Simulation summary

| Compound | Space group | System | Method | Remark | Result | lab value |
|---|---|---|---|---|---|---|
| Ba3ZrHf2O9 | P4/mmm | - | DFT (r2SCAN) | - | cell volume per atom 15 Å³/atom | - |
| ordered InP0.75As0.25 | Pm, no. 6 | - | MS2 | - | computed energy gap 0.7 eV | - |
| WC-type ZrS | P-6m2 | - | GFN1-xTB (tight binding) | - | density of electronic states g(E) within roughly 0.2 eV on either side of the Fermi level 1.407 states/eV per atom; average vF 0.656 10⁵ m/s | - |
| Co4MgGe | P-6m2, no. 187 | - | DFT-PBE | - | enthalpy of formation 0.1 eV/atom | - |
| ScGaO3 | C2/m, no. 12 | - | DFT-PBE | doubtful | hole effective mass (harmonic mean over directions) 2.071 m_0 | - |
| Cd3ZnSe4 | Pc | - | PET-OMAD-S+D3(BJ) (machine-learned potential) | - | cell volume per atom 26 Å³/atom | - |
| AlCl3 | C2/m | +1% uniaxial strain along [010], other dimensions held | PBEsol+D3 | - | strain energy 0.541 meV per atom; uniaxial stress (tension positive) 0.809 GPa | - |
| CuCo2O2S2 | Imma, no. 74 | [001] axis strained uniaxially by +0.5% | DFT-PBEsol | - | maximum distance from Cu to its first-shell neighbors 2.238 Å; average Poisson strain -0.210 % | - |
| CuInSn | Cm | - | DFT-PBEsol | - | unit-cell parameter a 6.146 Å; b 3.334 Å; unit cell dimension c 6.072 Å; D_calc 7.932 g cm⁻³; average nearest-neighbor distance ⟨dNN⟩ 2.667 Å; β angle of the conventional unit cell 91.55 ° | - |
| WSeTe | - | isolated sheet, isotropic in-plane strain of +2.4% | DFT (LDA) | - | ionization potential 5.2 eV | - |
| ordered Ge0.25Si0.75O2 | Pmmm, no. 47 | [001]–[100] shear strain: +0.75% | rigid-ion Morse (force field) | - | softest optical mode frequency at q = 0 (negative if unstable) 160.0 cm-1 | - |
| MgHgF3 | Pm-3m, no. 221 | - | DFT (r2SCAN) | - | enthalpy of formation -2.7 eV/atom | - |
| WMo2 | C2/m, no. 12 | (001) in-plane biaxial strain of -1% | DFT-PBE | - | density of electronic states g(E) within roughly 0.2 eV on either side of the Fermi level 0.540 states/eV per atom | - |
| ZnGeN2 | P-6m2 | at 1.5 GPa | PBE+D3(BJ) | - | cell volume per atom 13 Å³/atom | ZnGeN2 (Pna21) at ambient pressure: volume = 11.40 Å³/atom (diffraction) |
| Pb2TiHfO6 | P4/mmm | - | MACE-MPA-0 (machine-learned potential) | without LO-TO splitting | maximum zone-center phonon frequency (no LO-TO splitting) 718 cm-1 | - |
| Mn2YNbO6 | Cc, no. 9 | - | DFT (r2SCAN) | - | maximum site-projected spin moment 4.486 μ_B | - |
| MgNiHfO4 | P4122, no. 91 | - | PBE+U | - | unit-cell parameter a 6.162 Å; unit cell dimension c 8.700 Å | - |
| ordered LaI1.5Br1.5 | P-6, no. 174 | - | WC | - | computed energy gap 2.7 eV | - |
| ordered NaIn0.5Ga0.5 | F-43m, no. 216 | - | DFT-PBE | doubtful; without LO-TO splitting | maximum zone-center phonon frequency (no LO-TO splitting) 224 cm-1 | - |
| Ba2SrZr3O9 | Pmm2, no. 25 | - | rigid-ion Morse (force field) | doubtful | compression modulus 181 GPa | - |
| TaNb2N3 | P21/m, no. 11 | [001] axis strained uniaxially by +1% | DFT-PBEsol | - | density of electronic states g(E) within roughly 0.4 eV on either side of the Fermi level 0.407 states/eV per atom; strain energy 0.781 meV per atom; uniaxial stress (tension positive) 2.512 GPa | - |
| lanthanum ferrite | R-3c, no. 167 | input structure in space group R-3c | PBE+rVV10L | - | magnetization M 0.6 μ_B/atom | LaFeO3 (orthorhombic perovskite, Pnma): saturation moment per atom = 0.0088 μB (single crystal, in a saturating field, weak ferromagnetic moment of canted antiferromagnet, bulk) |
| Lu6Mn15Fe8 | Fm-3m | - | DFT-PBE | - | cell volume per atom 14 Å³/atom | - |
| MgZn2O3 | P3m1, no. 156 | -3% (0001) biaxial strain, out-of-plane dimension fixed | DFT-PBEsol | - | strain energy 22.23 meV per atom; mean in-plane stress (negative in compression) -10.64 GPa | - |
| GeSiO4 | F-43m | - | DFT-PBE | - | conduction-band effective mass 0.48 m_0 | - |
| ordered Ge0.25Si0.75C | P3m1, no. 156 | at the lattice parameters of PbSi3C4 | DFT-PBEsol | without LO-TO splitting | maximum zone-center phonon frequency (no LO-TO splitting) 777 cm-1 | - |
| Sr4MgV3O12 | P1, no. 1 | - | PBE+U | - | maximum site-projected spin moment 0.970 μ_B | - |
| monoclinic Ni4B3 | - | (001) in-plane biaxial strain of +1% | DFT-PBEsol | - | density of electronic states g(E) within roughly 0.4 eV on either side of the Fermi level 0.422 states/eV per atom | - |
| Cs2LaLuS4 | C2/m | - | DFT-PBE | - | hole effective mass (harmonic mean over directions) 0.678 m_0 | - |
| InBNAs | P-6m2, no. 187 | - | PET-MAD-S 1.6+D3(BJ) (machine-learned potential) | - | cell volume per atom 18 Å³/atom | - |
| ordered W0.5Mo0.5N | Pmm2, no. 25 | [001]–[100] shear strain: +3% | DFT-PBEsol | - | density of electronic states g(E) within roughly 0.2 eV on either side of the Fermi level 0.515 states/eV per atom; strain energy 6.582 meV per atom; shear stress 6.988 GPa | - |
| SnAl2ZrO6 | R32, no. 155 | pressurized to 4.5 GPa | DFT-PBEsol | - | unit-cell parameter a 5.238 Å; unit cell dimension c 12.65 Å; D_calc 5.964 g cm⁻³; average nearest-neighbor distance ⟨dNN⟩ 1.948 Å; mean distance d_avg of the 3 nearest atoms from the Sn site 2.330 Å | - |